Simulation summary

tetragonal Al2AgCu5 (P4/mmm, tetragonal) by PET-OMat-S (machine-learned potential) → bulk modulus B0 122 GPa
Pb3SrNb2O9 (P-3m1) by HSE06 (remark: without LO-TO splitting) → ω_max(Γ) 879 cm-1
trigonal InAl5AsSb5 (P3m1, trigonal) by PBEsol (remark: without LO-TO splitting) → ω_max(Γ) 354 cm-1
tetragonal Pd5InSb (P4/mmm, tetragonal) by PBEsol → lowest q = 0 optical phonon frequency ν_opt (minus sign if imaginary) 95.74 cm-1, e-ph resistivity at room temperature (I ∥ ab) 15.12 μΩ-cm, phonon-limited resistivity along the c axis at room temperature 10.59 μΩ-cm, e-ph coupling constant 0.126, electron mean free path at room temperature 26.54 nm
tetragonal TiTaAl6 (P4/mmm, tetragonal) by PBEsol+DMFT → largest long-lived d-shell local moment in the paramagnetic state 0.127 Bohr magnetons, max. d-shell μ_inst 1.660 Bohr magnetons, mass enhancement m*/m 1.081
cubic ScPtP (F-43m, cubic) by r2SCAN → effective mass of electrons 0.06 m0
NaGaO2 (I-42d), -3% biaxial strain in the (100) plane, other dimensions held by LDA → strain-induced change in total energy 14.75 meV/atom, mean biaxial stress (tension positive) -6.424 GPa
orthorhombic ZrTi2Nb6 (Fmmm, orthorhombic) by HSE06 → ΔEf 0.09 eV atom⁻¹
In2Al3P5 (R3m) by PBEsol → computed direct band gap 1.708 eV
trigonal Y3As2Bi (P-3m1, trigonal), -0.8% biaxial strain parallel to (0001) by PET-OMat-S (machine-learned potential) (remark: without LO-TO splitting) → ω_max(Γ) 190 cm-1
tetragonal TaNi2Si2 (I4/mmm, tetragonal) by r2SCAN (remark: without LO-TO splitting) → ω_max(Γ) 564 cm-1
tetragonal MnFe2Al3 (P4/mmm, tetragonal), external pressure of 8 GPa by PBEsol (remark: without LO-TO splitting) → ω_max(Γ) 380 cm-1
Sc3Ru3Ge2Si (P-62m) by vdW-DF2 (remark: doubtful: it includes the strain energy of another functional's geometry) → ΔEf -0.70 eV atom⁻¹
Ta2CO (P4/mmm) by PBEsol → ΔEf -0.90 eV atom⁻¹
orthorhombic TaW3Nb2 (Cmm2, orthorhombic), same cell size and shape as TaW3Mo2 by LDA → mean density of states in a window of roughly ±0.2 eV centred on EF 0.638 states/eV per atom
NaLiSn2F6 (R3) by LDA → harmonic mean of the directional hole effective masses 2.655 m0
rhombohedral Cd3MgS2Se2 (R3m, rhombohedral) by r²SCAN+D3(BJ)-ATM → ΔEf -0.98 eV atom⁻¹
rhombohedral SrPdF6 (R-3m, rhombohedral) by mBEEF → ΔEf -2.62 eV atom⁻¹
3R-tungsten disulphide, +4.5% biaxial strain parallel to (0001) by LDA → V/N 18.1 Å³/atom; vs observed: unstrained WS2 (R3m): volume 17.74 Å³/atom (diffraction)
monoclinic MgCu2Al (C2/m, monoclinic) by PBEsol → mean density of states in a window of roughly ±0.4 eV centred on EF 0.242 states/eV per atom, frequency of the highest optical mode at Γ in the computed cell 327.8 cm-1
orthorhombic Rb3I2Cl (Cmcm, orthorhombic) by PBEsol → V/N 43.8 Å³/atom
rocksalt cadmium sulphide (Fm-3m, cubic), -1% biaxial strain parallel to (001) by SCAN0 → computed direct band gap 3.784 eV; vs observed: unstrained CdS (wurtzite, P63mc): band gap 2.5 eV
Ba2CN2Cl2 (C2/m) by r2SCAN → volumetric mass density 3.669 g cm⁻³, nearest-neighbor distance averaged over all atoms 2.225 Å, unit cell dimension a 10.02 Å, b-axis lattice constant 4.589 Å, cell parameter along the c axis 7.647 Å, conventional unit cell angle β 97.14 degrees
tetragonal Nb2GaSb3 (P-4m2, tetragonal) by HISS → lowest q = 0 optical phonon frequency ν_opt (minus sign if imaginary) 96.31 cm-1